Simulation summary

With r2SCAN+U, we obtain for cubic Cs₄Ag₃CuF₁₂ (Im-3m) a fluorine 2p occupation number per atom of 5.7 and a mean energy of the filled fluorine 2p states measured from the Fermi level of -3.28 eV.
With r²SCAN, we obtain for monoclinic Co₂In₉ (P2₁/c) a cobalt 3d occupation number per atom of 8.1, a mean energy of the filled cobalt 3d states measured from the Fermi level of -1.46 eV, an indium 5s occupation number per atom of 1.1, a mean energy of the filled indium 5s states measured from the Fermi level of -5.39 eV, an indium 5p occupation number per atom of 1.9 and a mean energy of the filled indium 5p states measured from the Fermi level of -3.80 eV.
Calculations on tetragonal Na₂PdCl₄ (P4/ncc) with r²SCAN yield a V/N of 24.5 Å^3/atom. Experiment gives it a volume of 24.56 Å³/atom (diffraction).
With r²SCAN, we obtain for tetragonal Co₂Si₃P (P-4m2) an electric field gradient Vzz at Co of 2.32 ×10²¹ V/m², a ηQ(Co) of 0.94, a size of the Co NMR quadrupolar coupling CQ of 23.6 MHz, a highest Co NQR frequency of 4.57 MHz, an electric field gradient Vzz at P of 0.04 ×10²¹ V/m² and a ηQ(P) of 0.00.
With r²SCAN, we obtain for orthorhombic La₃Ga₃Al₈ (Immm) a V/N of 21.0 Å^3/atom.
Calculations on monoclinic La₈Sb₃P₃ (C2) with r2SCAN+rVV10 yield a closest La–P contact distance of 2.92 Å and a closest La–Sb contact distance of 3.17 Å.
Calculations on orthorhombic MoFe₃Pt₄ (Pmma) with r2SCAN + SOC yield a MAE/V of 1.02 MJ/m³, a magnetic anisotropy ΔE of 0.24 meV per magnetic atom, a magnetic anisotropy field HK of 2.6 T, a magnetic hardness parameter κ of 1.17, a theoretical maximum energy product of 186 kJ/m³ and a spin magnetisation of 0.97 T.
With r2SCAN+rVV10, we obtain for triclinic C₂H₁₂F₆N₂O₆P₂U₂ (P-1) an electric field gradient Vzz at P of -1.87 ×10²¹ V/m² and a ηQ(P) of 0.17.
Calculations on cubic IrPtZnGa (F-43m) with r²SCAN yield an Im ε_inter at ħω = 0.5 eV of 35, an Im ε_inter at ħω = 0.75 eV of 27, an Im ε_inter at ħω = 1 eV of 22, an Im ε_inter at ħω = 1.25 eV of 20, an Im ε_inter at ħω = 1.5 eV of 18 and an Im ε_inter at ħω = 2 eV of 16.
With r²SCAN, we obtain for monoclinic PrSc₃S₆ (P2₁/m) (remark: 4f levels left out) a hull distance of 26 meV per atom and a ρ of 3.70 g/cm3.
Calculations on HfTi5Zn4 (P4/mmm) with r²SCAN yield a lightness (L*) of 79, a CIELAB a* of 2, a CIELAB b* of 0.00 and a chroma (C*ab) of 2.
With r²SCAN, we obtain for Y2Ag3 (Fdd2) an average Bader volume of Y of 17.6 Å^3 and an average Bader volume of Ag of 26.5 Å^3.